DFT results

Experimentally, SiC (P63mc) has a volume of 10.36 Å³/atom (6-layer polytype, diffraction). non-SCC DFTB (tight binding) predicts that 6H-silicon carbide (relaxed from P63mc polymorph 2) has an average volume per atom of 10.5 Å3/atom.

revPBE gives WMoO6 (Cmcm) (Cmcm order with 100% unlike pairs) (remark: doubtful: it includes the strain energy of another functional's geometry) a relative energy E_rel (reference: Pmm2 ordering) of 2.553 meV atom⁻¹.

MACE-MPA-0 (machine-learned potential) gives CuTaO3 (R-3c) a θ_D^el of 431.5 K.

r2SCAN+rVV10 gives Ge2TiZrO6 (P4/mmm) (remark: doubtful: it includes the strain energy of another functional's geometry) a formation energy per atom of -2.20 eV atom⁻¹.

As measured, unstrained CdSnO3 (Pnma) has a band gap of 3.0 eV (powder). AM05 predicts that CdSnO3 (C2/m) (-3% biaxial strain in the (010) plane) has a calculated direct gap E_g,dir of 0.332 eV.

PBE0 gives WSe3 (tungsten triselenide) (P4/ncc) a calculated direct gap E_g,dir of 1.773 eV.

DFT-PBEsol gives RuCo2Cu (Cm) (under biaxial strain of +3% in the (100) plane) a mean density of states in a window of roughly ±0.2 eV centred on E_F of 1.356 states/eV per atom, a Fermi-surface average of v_F of 2.145 10⁵ m/s, a spin polarisation in the vicinity of the Fermi level of -32.76 % and a highest spin magnetic moment among all atomic sites of 1.681 Bohr magnetons.

revPBE gives MnFePtAl (F-43m) a mean density of states in a window of roughly ±0.2 eV centred on E_F of 0.571 states/eV per atom, a Fermi-surface average of v_F of 1.544 10⁵ m/s, a spin polarisation in the vicinity of the Fermi level of 86.03 % and a highest spin magnetic moment among all atomic sites of 2.928 Bohr magnetons.

DFT-PBEsol gives Sc2InN3 (Immm) (+2.25% shear, axes [100] and [010]) (remark: without LO-TO splitting) a highest optical phonon frequency at Γ of 547 cm^-1.

HSE06@PBE gives a 2D sheet of In6TeSSe4 (uniaxial strain ε_yy = +0.8%, y in-plane and ⊥ shortest lattice vector) a calculated E_gap of 2.11 eV.

WC predicts that alpha-CsSnI3 (Pm-3m) has a calculated E_gap of 0.33 eV.

Measurements on unstrained CdS (P63mc) find a band gap of 2.42 eV (bulk). HSE06@PBE gives hexagonal cadmium sulfide (under biaxial strain of +2% in the (0001) plane) a calculated direct gap E_g,dir of 2.052 eV.